Ni₉ZnP₂ (P4/mmm, no. 123) | GGA-PBEsol | min. optical phonon freq. at Γ (imag. as negative): 85.67 cm⁻¹
ordered Ba₁.₅Sr₀.₅GeO₃ (P3̄m1, no. 164) | GGA-PBEsol | electron effective mass m*: 0.73 m_e
Rb2AgCrI6 (P-3m1), spins ferromagnetic | LAK | highest spin magnetic moment among all atomic sites: 3.193 μ_B
Sc2Si4O11 (P-1), +1.6% uniaxial strain along [100] | GW (G₀W₀@HSE06) | calculated energy band gap: 7.7 eV
Ca2IrGaO6 (C2/m), -0.75% biaxial strain in the (010) plane | MACE-MPA-0 (machine-learned potential) | ΔE vs. the undeformed cell: 1.055 meV per atom | half-trace of the in-plane stress tensor (compression negative): -1.937 GPa
Mo₂Ag₂NiAl₃ (P4mm, no. 99) | HISS | DOS within ~0.2 eV of E_F: 0.229 states/eV per atom | near-E_F spin polarization: -14.43 % | highest spin magnetic moment among all atomic sites: 1.911 μ_B
rock salt PbTe | mTASK | calculated energy band gap: 1.8 eV; vs measured: band gap 0.31 eV (rock salt, 300 K)
C₁₄H₄S₁₂ (P1̄, no. 2), under an applied pressure of 2 GPa | CHGNet 0.3.0+D3(BJ) (machine-learned potential) | min. optical phonon freq. at Γ (imag. as negative): 27.15 cm⁻¹
Co₄CuIn₃ (P4/mmm, no. 123) | GGA-PBEsol (remark: without LO-TO splitting) | highest phonon wavenumber at q = 0 (without LO–TO splitting): 242 cm⁻¹
HfMoWN₃ (Imm2, no. 44) | GGA-PBEsol | DOS within ~0.2 eV of E_F: 0.497 states/eV per atom
Pt₃Cu₂Al (Cmmm, no. 65) | r²SCAN | formation enthalpy: -0.6 eV atom⁻¹
Ba2ZnGa (Imm2) | HSE | calculated energy band gap: 0.0 eV
ordered In₀.₃₇₅Ga₀.₆₂₅P₀.₆₂₅As₀.₃₇₅ (Pmm2, no. 25) | LAK | calculated smallest valence-to-conduction band gap at the same k-point: 1.442 eV
PbCdF4 (P4/mmm), at 5 GPa | HSE | volume strain ε_V: -5.065 %
C₃H₅ClN₂O (P2₁/c, no. 14) | r²SCAN+rVV10 | cell volume per atom: 10 Å³/atom; vs measured: volume 10.48 Å³/atom (173 K, diffraction)
ordered GaP₀.₄As₀.₂Sb₀.₄ (I4̄m2, no. 119) | HSE | strong-absorption onset (α = 10 μm⁻¹): 2.267 eV | reflectance (589 nm): 35.37 % | n at 589 nm: 3.908 | optical constant k at λ = 589 nm: 0.312 | n at 193 nm: 1.389 | optical constant k at λ = 193 nm: 2.777
CdSe (Fm3̄m, no. 225), uniaxial strain ∥ [001]: -0.75% | MACE-MPA-0 (machine-learned potential) | ΔE vs. the undeformed cell: 0.324 meV per atom | σ (uniaxial, tension positive): -0.599 GPa
VSnS₂Se₂ (P3̄m1, no. 164) | GGA-PBEsol | magnetic moment: 0.2 μ_B/atom
ordered Mg₀.₂₅Cd₀.₂₅Zn₀.₅O (R3m, no. 160), uniaxial strain ∥ [0001]: +2% | r²SCAN | ⟨ε_⊥⟩: -0.609 %
Ag₂CoNiAl₄ (P4mm, no. 99), lattice parameters set to Ru₂CoNiAl₄ values | r²SCAN | ⟨d_NN⟩: 2.496 Å | average nearest-neighbor distance at the 14-coordinate Ag site: 2.772 Å
CaOsFeP₂ (I4̄m2, no. 119) | GGA-PBEsol | C33: 143.0 GPa | C44: 87.44 GPa | Poisson's ratio (Voigt–Reuss–Hill average): 0.202 | polycrystalline longitudinal elastic wave velocity v_l: 5.654 km/s | v_t (polycrystal): 3.455 km/s | Debye temperature derived from elastic moduli: 460.6 K
SnI₃Br (Pmn2₁, no. 31) | r²SCANh | calculated smallest valence-to-conduction band gap at the same k-point: 2.857 eV
BaPb₃O₄ (P6̄2c, no. 190) | WC | formation enthalpy: -1.5 eV atom⁻¹
TaSe2 (R-3m), +0.8% uniaxial strain along [1-100] | MS1 | DOS within ~0.2 eV of E_F: 0.542 states/eV per atom | average band velocity magnitude at E_F: 4.969 10⁵ m/s